Q: What does r2SCAN give for rocksalt CaO (Fm-3m) (+1.5% shear strain between [110] and [001]) (remark: without LO-TO splitting)?
A: The highest-frequency Γ mode without LO–TO splitting is 292 cm^-1.
Measurements on unstrained CaO (Fm-3m) find a highest zone-centre phonon of 311 cm⁻¹.

Q: What does optB88-vdW give for Pd2Au2Zn (I4/mmm)?
A: The mean density of states in a window of roughly ±0.2 eV centred on EF is 0.269 states/eV per atom.

Q: What does HSE06 give for YCuMg5 (P4/mmm)?
A: The mean density of states in a window of roughly ±0.2 eV centred on EF is 0.528 states/eV per atom, the polycrystalline shear modulus in the Voigt-Reuss-Hill approximation is 24.30 GPa, the aggregate Young's modulus Y (VRH) is 61.35 GPa, the C11 is 60.03 GPa, the C12 is 40.47 GPa and the C13 is 26.65 GPa.

Task: estimate the PET-OMAD-S (machine-learned potential) result for Ir4Ga4AlB (C2/m).
Answer: polycrystalline shear modulus in the Voigt-Reuss-Hill approximation 61.81 GPa, aggregate Young's modulus Y (VRH) 166.1 GPa, ν (Hill average) 0.343, longitudinal sound speed in the polycrystalline material 4.547 km/s, transverse sound velocity vt of the polycrystalline aggregate 2.221 km/s and Debye temperature from elastic wave velocities 305.4 K

Q: What does PET-OMAD-S (machine-learned potential) give for Hf4RhIn (P4/mmm) (+1.2% biaxial strain in the (001) plane) (remark: without LO-TO splitting)?
A: The highest-frequency Γ mode without LO–TO splitting is 160 cm^-1.

Task: estimate the SCAN result for ZnZr3 (Pmmn) (remark: doubtful: it includes the strain energy of another functional's geometry).
Answer: formation energy -0.12 eV per atom

Q: What does HSE06+BSE give for scheelite-type CaWO4?
A: The binding energy Eb of the lowest-energy direct exciton is 1.440 eV, the lowest dipole-allowed exciton energy is 4.562 eV and the RI at 589 nm (incl. excitons) is 2.035.
As measured, it has a refractive index of 1.92 (scheelite, at 589 nm, mean index).

Task: estimate the HSE03+SOC result for Ca2IrRhN2 (Pmmm).
Answer: mean density of states in a window of roughly ±0.4 eV centred on EF 0.301 states/eV per atom

Q: What does BEEF-vdW give for CsCl-type RhIn (Pm-3m)?
A: The volume per atom is 17.2 Å3/atom.
When RhIn (Pm-3m) is measured, the volume is 16.32 Å³/atom (diffraction).

Q: What does r2SCAN give for Ta2TiSi3C6 (P3m1) (+2.4% shear strain between [0001] and [11-20])?
A: The mean density of states in a window of roughly ±0.4 eV centred on EF is 0.289 states/eV per atom, the E(ε) − E(0) is 1.215 meV per atom and the shear stress is 1.359 GPa.

Task: estimate the PBEsol0+SOC result for Ga4SnSb2Te (I-42m).
Answer: volume per atom 28.5 Å3/atom

Task: estimate the rVV10 result for Sr2SI2 (R-3m).
Answer: electron band mass 0.83 m₀

Task: estimate the PBEsol result for Cu3Au-type Ni3Sn (+1.6% uniaxial strain along [001], other dimensions held).
Answer: lowest optical-branch frequency at the BZ center (negative for an imaginary mode) 137.7 cm^-1

Task: estimate the AM05 result for SrCaPd2Zn (Imm2).
Answer: volume per atom 21.9 Å3/atom

Q: What does LDA give for RbAgMg2Sb2 (P4mm) (remark: doubtful: it includes the strain energy of another functional's geometry)?
A: The enthalpy of mixing ΔH_mix from the P4/nmm end members RbMgSb and AgMgSb is 75.74 meV per atom.

Q: What does PBEsol give for HfZrNi4B4 (Cmmm)?
A: The mean density of states in a window of roughly ±0.2 eV centred on EF is 0.538 states/eV per atom.